With r²SCAN, we obtain for delafossite copper(I) aluminate in R3̄m, No. 166 a cell volume per atom of 9.9 A^3/atom. In the lab, it shows a volume of 10.04 Å³/atom (diffraction).
Calculations on Ba₂TeSe in P4/mmm, No. 123 with PBEsol yield a cell volume per atom of 38.7 A^3/atom.
Calculations on pyrite-type rhodium diselenide with PET-OMAD-S (machine-learned potential) yield a cell volume per atom of 17.9 A^3/atom. When RhSe2 (Pa-3) is measured, the volume is 17.84 Å³/atom (diffraction).
With r²SCAN, we obtain for body-centered cubic metallic lithium ((001) biaxial strain, ε = -0.8%) a cell volume per atom of 21.1 A^3/atom. In the lab, unstrained Li (Im-3m) shows a volume of 21.63 Å³/atom (293 K, diffraction).
Calculations on rock-salt magnesia with PBE yield a cell volume per atom of 9.6 A^3/atom. Experiment gives it a volume of 9.34 Å³/atom (diffraction).
With PBEsol, we obtain for InAlSi in F-43m a cell volume per atom of 21.6 A^3/atom.
Calculations on TiZr₃N₄ in Pm3̄m, No. 221 with PBEsol yield a cell volume per atom of 11.3 A^3/atom.
With PBE, we obtain for CaBaS₂ in P4/mmm, No. 123 a cell volume per atom of 28.9 A^3/atom.
With PBEsol, we obtain for Nb₃HfN₄ in P6̄m2, No. 187 a cell volume per atom of 10.7 A^3/atom.
Calculations on lutecium in P6₃/mmc, No. 194 (under 4 GPa pressure) with PBEsol yield a cell volume per atom of 25.6 A^3/atom. In experiments on Lu (P63/mmc) at ambient pressure, the volume is 29.50 Å³/atom (diffraction).
With PBEsol+D3(BJ), we obtain for Al₂BAs₃ in I4̄m2, No. 119 ((110) biaxial strain, ε = -1%) a cell volume per atom of 19.2 A^3/atom.
With PET-OMat-S (machine-learned potential), we obtain for Si₃NbN₄ in Pm3̄m, No. 221 a cell volume per atom of 10.2 A^3/atom.